DFT results

- ordered GeS₀.₁₂₅Se₀.₃₇₅Te₀.₅ in R3̄m: PET-MAD-S 1.6 (machine-learned potential) (remark: without LO-TO splitting) ω_max(Γ) 176 cm^-1
- Ga₂Te₃ (digallium tritelluride) in Imm2: r2SCAN (remark: without LO-TO splitting) ω_max(Γ) 228 cm^-1
- Ag2Ga2S3Te in C2, +3% biaxial strain in the (001) plane: r2SCAN (remark: without LO-TO splitting) ω_max(Γ) 322 cm^-1
- ordered Mg₀.₅Zn₀.₂₅Cd₀.₂₅O in I4̄: PBEsol (remark: without LO-TO splitting) ω_max(Γ) 542 cm^-1
- HgCdSe2 in Pmc21: PET-OMat-S (machine-learned potential) (remark: without LO-TO splitting) ω_max(Γ) 175 cm^-1
- ordered ZnS₀.₂₅Se₀.₂₅Te₀.₅ in Cm: HSEsol (remark: without LO-TO splitting) ω_max(Γ) 305 cm^-1
- SrIn₄Bi₂ in C2/m, cell parameters taken from BaIn₄Bi₂: PBEsol (remark: without LO-TO splitting) ω_max(Γ) 113 cm^-1
- hexagonal diamond elemental silicon in P6₃/mmc: PBEsol (remark: without LO-TO splitting) ω_max(Γ) 503 cm^-1 [experimental value: highest zone-centre phonon = 516 cm⁻¹ (4-layer polytype, powder, Raman at room temperature)]
- CsRbTe in F-43m: PBEsol (remark: without LO-TO splitting) ω_max(Γ) 78 cm^-1
- PdPt₇Ge₂ in Cm: r2SCAN (remark: without LO-TO splitting) ω_max(Γ) 258 cm^-1
- GeSi₁₀C in P3m1, (112̄0) biaxial strain, ε_∥ = +1.5%, ε_⊥ = 0: PBEsol (remark: doubtful: differences from other cells or methods may come from unequal k-meshes, smearings or other settings; without LO-TO splitting) ω_max(Γ) 704 cm^-1
- LaZn₂P₂ in I4/mmm, cell parameters taken from LaCu₂P₂: HSEsol (remark: without LO-TO splitting) ω_max(Γ) 325 cm^-1
- ordered Ta₀.₆Nb₀.₄ in I4/mmm: PET-OMat-S (machine-learned potential) (remark: without LO-TO splitting) ω_max(Γ) 184 cm^-1
- RbNiSe₂ in I4̄m2: r2SCAN (remark: without LO-TO splitting) ω_max(Γ) 281 cm^-1
- chalcopyrite AgAlSe2 in I-42d, +2% uniaxial strain along [100]: PBEsol (remark: without LO-TO splitting) ω_max(Γ) 353 cm^-1
- Pb₄CdSTe₄ in R3̄m, biaxially strained by -0.8% in the (0001) plane: PBEsol (remark: without LO-TO splitting) ω_max(Γ) 188 cm^-1